Calculated properties

According to PET-OMat-S (machine-learned potential), B2 W$_{0.5}$Mo$_{0.5}$ (initialized in the CsCl-type phase) has a mean atomic volume of 16.0 Å³/atom.
According to optB88-vdW, tetragonal lead titanate (uniaxially strained by -0.8% along [110]) has a hole conductivity effective mass (directional harmonic mean) of 0.476 m_0.
At the SevenNet-l3i5+D3(BJ) (machine-learned potential) level, InGa$_{3}$AlN$_{5}$ (space group Cm, monoclinic) (uniaxially strained by +1% along [100]) shows a mean atomic volume of 12.1 Å³/atom.
According to DFT-r2SCAN, ordered GaAs$_{0.5}$Sb$_{0.5}$ (space group P3m1, trigonal) has an elastic constant C$_{44}$ of 30.86 GPa, a Poisson's ratio (Voigt–Reuss–Hill average) of 0.239, a calculated Vickers hardness (empirical relation) of 5.672 GPa, a polycrystalline longitudinal sound velocity of 4.504 km/s, a polycrystalline shear wave velocity of 2.638 km/s and a Debye temperature (elastic) of 294.5 K.
According to revPBE+D3(BJ), K$_{2}$AuF$_{5}$ (space group Cmcm, orthorhombic) (remark: doubtful: it includes the strain energy of another functional's geometry) has a formation energy per atom of -1.87 eV/atom.
According to optB86b-vdW, Ti$_{2}$HfCN$_{2}$ (space group Imm2, orthorhombic) (remark: doubtful: it includes the strain energy of another functional's geometry) has a formation energy per atom of -1.65 eV/atom.
According to GW (G₀W₀@PBEsol), α-quartz silica (space group P3$_{2}$21, trigonal) has a calculated smallest direct gap of 9.070 eV. Experimentally, SiO2 (P42/mnm) has an optical gap of 8.75 eV (single crystal, 290 K, optical absorption threshold).
According to DFT-PBEsol, Si$_{3}$CGe$_{2}$ (space group P3m1, trigonal) (at 8 gigapascals) has a volume strain ε$_{V}$ of -7.358 %.